{"compound": "As1 Na2 P1 Re2", "space_group": "P4mm", "method": "PW91", "volume [Å³ per atom]": 19.0}
{"compound": "L10 NiMn", "space_group": "P4/mmm", "experiment": "volume = 11.89 Å³/atom (diffraction)", "method": "DFT (PBE)", "volume [Å³ per atom]": 12.4}
{"compound": "Mg6Cu16Si7-type Nb₆Ni₁₆Ge₇", "method": "DFT (PBE)", "volume [Å³ per atom]": 13.0}
{"compound": "CdSnO3", "space_group": "R32", "experiment": "CdSnO3 (phase not stated): bulk modulus = 185 GPa", "method": "MACE-MPA-0 (machine-learned potential)", "bulk modulus [GPa]": 138}
{"compound": "Ba1 O6 Sr1 Ti1 Zr1", "space_group": "Pmm2", "method": "DFT (LDA)", "shear modulus (Hill average) [GPa]": 90.38, "Young's modulus (Hill average) [GPa]": 228.8, "Poisson's ratio (Hill average)": 0.266, "longitudinal speed of sound in a polycrystal [km/s]": 6.957, "transverse speed of sound in a polycrystal [km/s]": 3.930}
{"compound": "In1 N4 Sc1 Y2", "space_group": "C2/m", "method": "DFT (r2SCAN)", "mean electron mass [electron masses]": 0.39}
{"compound": "ordered Ga₀.₅Al₀.₅P", "space_group": "P3m1", "system": "pressurized to 0.5 GPa", "method": "PBE+D3(BJ)", "remark": "without LO-TO splitting", "top optical phonon [cm⁻¹]": 449}
{"compound": "PbMgSe2", "space_group": "P3m1", "method": "DFT (PBEsol)", "density [g/cm³]": 5.126, "mean distance to the nearest neighbour [Å]": 2.659, "lattice constant a [Å]": 4.263, "lattice constant c [Å]": 8.014, "mean distance from the Mg site to its 4 nearest neighbours [Å]": 2.589}